r²SCAN run on SrSnF6 in P-31c (remark: or more) finished: hole mass in the heaviest direction = 50 mₑ
r²SCAN+rVV10 run on AcI3 in P21/m, (101) surface finished: surface energy = 0.16 J/m2
r²SCAN+U+rVV10 run on Co(H2PO2)Cl·H2O in Pbca finished: shear modulus = 11 GPa, Young's modulus = 28 GPa
PBEsol run on BaCu2O4 in Pnma finished: bulk modulus = 58 GPa
r²SCAN run on MgZrRh2 in P63/mmc, (11-22) surface finished: work function = 3.80 eV
r²SCAN run on Ti16Os16Ir16Ga15Ge in Fmm2 finished: magnetic moment = 0.00 μB/atom
r²SCAN run on CaHfO3 in P42mc finished: formation energy = -3.63 eV/atom [measured: CaHfO3 (Pnma): formation enthalpy -433 kcal/mol, or -3.755 eV/atom (298 K)]
r²SCAN run on Ta3Sn in P4/nmm finished: volume = 19.0 Å³/atom [measured: Ta3Sn (Pm-3n): volume 18.36 Å³/atom (diffraction)]
r²SCAN+rVV10 run on RbTb2AsTe2 in P-3m1 finished: density = 6.33 g/cm³, energy above competing phases = 36 meV/atom
r²SCANh run on ordered Sn0.75Ge0.25WO4 in R3 finished: calculated band gap = 4.62 eV
r²SCAN+D4 run on GaMoTe3 in P3 finished: volume = 28.8 Å³/atom
r²SCAN run on HfMnSi in Pnma, (101) surface finished: adsorption energy of whole NH3 in r2SCAN = -1.43 eV
r²SCAN+U run on Sr7LaMn8Se8O48 in P1 finished: calculated band gap with spin-orbit coupling = 1.15 eV
r²SCAN run on SmOI in P4/nmm finished: electronic permittivity by r2SCAN = 4.29
r²SCAN run on LiCu3AlSbO6 in P-6c2, (11-20) surface finished: ionization potential = 4.99 eV
r²SCAN run on Li2SrRuSi in P4/nmm finished: elongation of the equilibrium shape = 1, flatness of the equilibrium shape = 3.29, share of the equilibrium shape on its main form of face = 63 %, mean surface energy of the equilibrium shape = 0.54 J/m², formation energy of a 5 nm particle = -0.246 eV per atom, sphericity of the equilibrium shape = 0.72
r²SCAN run on langbeinite-type Rb2Mg2W3O12(100) slab finished: surface energy = 0.49 J/m2
revTPSS run on MoAg55Al8 in P4/mmm finished: formation energy = -0.03 eV/atom
DD-RSH-CAM run on K2Dy4Cu4S9 in C2/m (remark: 4f levels left out) finished: calculated band gap = 2.32 eV
HSE06 run on In2SiSe4 in I222 finished: calculated band gap = 1.99 eV
r²SCAN+U+rVV10 run on SrO2(11-2) slab in P2/c finished: surface energy = 0.77 J/m2
r²SCAN run on Cs4Ba4Ni11Cu5SiAs15 in P1 finished: magnetic moment = 0.00 μB/atom
rev-vdW-DF2 run on epsilon-InSe in P-6m2 finished: volume = 29.8 Å³/atom
r²SCAN+D4 run on Cu2AuTe3 in Cmcm finished: calculated band gap = 0.00 eV